Calculated properties

* C<sub>2</sub>H<sub>6</sub>Zn (P2<sub>1</sub>/c, monoclinic), under 4 GPa pressure: r²SCAN+D3(BJ) (remark: doubtful) hole mass (harmonic mean over directions) 1.572 m_e
* Co4Ni3Ga (I4/mmm), +0.5% biaxial strain in the (001) plane: PBEsol lattice constant a 3.472 Å, lattice constant c 14.22 Å, density 9.327 g/cm³, mean distance to the nearest neighbour 2.439 Å, shortest distance from Co to its first shell of neighbours 2.434 Å, longest distance from Co to its first shell of neighbours 2.524 Å
* In<sub>4</sub>Rh<sub>2</sub>YLa (C2/m, monoclinic), under 4.5 GPa pressure: optB88-vdW density of states within about 0.4 eV of the Fermi level 0.503 states/eV per atom
* Hf<sub>2</sub>ZrSiC<sub>4</sub> (R3m, rhombohedral): r²SCAN density of states within about 0.2 eV of the Fermi level 0.127 states/eV per atom
* NiCoIr<sub>2</sub>Si<sub>2</sub> (P3m1, trigonal): r²SCAN energy of formation -0.38 eV/atom
* RbBrF<sub>2</sub> (R-3m, rhombohedral): PBEsol volume 26.9 Å³/atom
* CSe<sub>2</sub> (carbon diselenide) (P4<sub>2</sub>/mnm, tetragonal): optB86b-vdW shear modulus (Hill average) 2.04 GPa, Young's modulus (Hill average) 5.51 GPa, elastic constant C11 6.72 GPa, elastic constant C12 5.57 GPa, elastic constant C13 5.66 GPa
* PdV<sub>2</sub>Si<sub>2</sub> (P4/mbm, tetragonal): BEEF-vdW energy of formation -0.43 eV/atom
* CoNi (P-3m1): PET-OMat-S (machine-learned potential) energy of formation 0.00 eV/atom
* GeF<sub>4</sub> (germanium(IV) fluoride) (C2/c, monoclinic): r²SCAN+D3(BJ) volume 13.9 Å³/atom; vs measured: GeF4 (I-43m): volume 16.50 Å³/atom (diffraction)
* InZn<sub>2</sub>Sb<sub>2</sub> (I4/mmm, tetragonal), +2.4% equibiaxial strain in (110): HSE12s volume 26.3 Å³/atom
* In<sub>2</sub>Sr<sub>3</sub>Ge<sub>4</sub> (C2/m, monoclinic): PBEsol energy of formation -0.49 eV/atom
* Mg8SeTe7 (Pmm2), +3% uniaxial strain along [010]: r²SCAN hole mass (harmonic mean over directions) 0.492 m_e, energy relative to the unstrained cell 3.407 meV/atom, uniaxial stress, positive in tension 1.098 GPa
* YbLiSe<sub>2</sub> (R-3m, rhombohedral): HSE06 lowest optical phonon at the zone centre (negative if imaginary) 122.2 cm⁻¹
* C<sub>18</sub>H<sub>10</sub>Cl<sub>2</sub>O<sub>2</sub>S<sub>2</sub> (P-1, triclinic), -3.6% [100] uniaxial strain, lateral dimensions fixed: LDA (remark: doubtful) hole mass (harmonic mean over directions) 7.405 m_e
* V<sub>4</sub>N (Pm-3m, cubic): HSE06 volume 11.7 Å³/atom